First-principles data

crystal, symmetry, system, theory, result, experiment
K2V4O11, C2/m, no spin, r²SCAN+U, formation energy -2.34 eV per atom, -
cubic antiperovskite Ca3SbN, -, -, DFT (PBE), volume 23.1 Å³ per atom, volume 22.87 Å³/atom (diffraction)
La2MgSnO6, R-3, -, r²SCANh, formation energy -3.08 eV per atom, -
K2NiH6, P-3m1, -, DFT (r2SCAN), formation energy -0.23 eV per atom, -
Ca2AlAsO6, R-3, -, hybrid DFT (HSE06), calculated least direct gap 4.66 eV, -
TlScS2, P6_3/mmc, -, hybrid DFT (HSE06), formation energy -1.50 eV per atom, -
Cu2GaBSe4, I-4, -, DFT (r2SCAN), volume 19.3 Å³ per atom, -
KFePdF6, Pnma, -, "r²SCAN linear response, Monte Carlo", Néel temperature by linear response 603 K, -
Sc4(SO4)5(S2O3), P1, -, DFT (r2SCAN), formation energy -2.15 eV per atom, -
TiTcAl6, P4/mmm, -, DFT (r2SCAN), formation energy -0.44 eV per atom, -
Cr5F11, Amm2, -, r²SCAN+U, largest atomic moment 3.00 μB; magnetisation 0.00 T; lead of parallel spins over the best other order -52.6 meV per magnetic atom, -
Mg3I2Cl4, C2/m, -, r²SCAN+rVV10, volume 27.2 Å³ per atom, -